First-principles data

| Compound | Symmetry | Case | Theory | Atomic volume [Å^3/atom] | measured |
|---|---|---|---|---|---|
| Al2 Ir2 Os1 Si4 | No. 12 | non-spin-polarized | r2SCAN meta-GGA | 14 | - |
| Ca3 Ge1 N3 | No. 148 | - | r2SCAN meta-GGA | 16 | - |
| Ag1 F6 Ni1 | No. 2 | - | r2SCAN+U | 12 | - |
| claudetite II (As2O3) | - | - | r2SCAN+D4 | 16 | volume = 16.25 Å³/atom (100 K, diffraction) |
| cubic Laves phase LuCo2 | No. 227 | - | r2SCAN meta-GGA | 15 | volume = 15.06 Å³/atom (diffraction) |
| B6 Gd1 Sc1 Ta2 | No. 6 | - | r2SCAN meta-GGA | 12 | - |
| MnUO4 | Cmmm | - | PBE+U | 14 | MnUO4 (Imma): volume = 13.06 Å³/atom (diffraction) |
| Br12 Ge3 Tl4 | No. 139 | - | HSEsol | 30 | - |
| Al1 N5 Ti3 | No. 8 | - | r2SCAN meta-GGA | 11 | - |
| Cs3Cu8Se6 | C2/m | - | r2SCAN meta-GGA | 23 | volume = 22.98 Å³/atom (diffraction) |
| Cs1 Se5 Ta1 | No. 5 | - | r2SCAN+rVV10 | 32 | - |
| KLaS2 | R-3m | - | r2SCAN+rVV10 | 29 | volume = 28.79 Å³/atom (300 K, diffraction) |
| CaB2C2 | I4/mcm | no spin | r2SCAN meta-GGA | 11 | - |
| K1 Nb1 O6 Pb1 Tc1 | No. 99 | - | r2SCAN+rVV10 | 13 | - |
| Ag1 Eu1 Mg1 | No. 62 | - | DFT (PBE) | 26 | - |
| Mg1 Pd1 | No. 123 | non-spin-polarized | r2SCAN meta-GGA | 16 | Mg1 Pd1 (Pm-3m): volume = 15.78 Å³/atom (diffraction) |
| MnNb2TeS3 | Pc | - | r2SCAN+rVV10 | 20 | - |
| Au1 Hf1 In1 | No. 216 | - | DFT (PBEsol) | 22 | - |
| F2 Pb1 | No. 136 | - | r2SCAN+rVV10 | 20 | F2 Pb1 (Fm-3m): volume = 17.38 Å³/atom (diffraction) |
| Ce2 Fe1 Sb4 | No. 115 | - | r2SCAN meta-GGA | 27 | - |
| V2(BO3)(CO3) | R32 | - | DFT (PBE) | 10 | - |
| Cu1 Li2 Rb1 S2 | No. 139 | - | r2SCAN+rVV10 | 21 | - |
| TlHgF3 | Pnma | no spin | r2SCAN+rVV10 | 18 | - |
| Al2 F9 Na3 | No. 166 | - | r2SCAN meta-GGA | 11 | - |